| Crystal | Symmetry | System | Method | Calculated band gap [eV] | experimental value |
|---|---|---|---|---|---|
| cubic LiCrRu2 | Fm-3m, No. 225 | biaxial ε_∥ = -0.5%, (001) plane | GGA-PBE | 0.00 | - |
| trigonal InAlP2 | P3m1, No. 156 | (0001) in-plane biaxial strain of +1%, no out-of-plane cell relaxation | PBE+D3(BJ) | 1.21 | Al0.5In0.5P (alloy, F-43m): smallest direct gap 2.69 eV (film, 5 K) |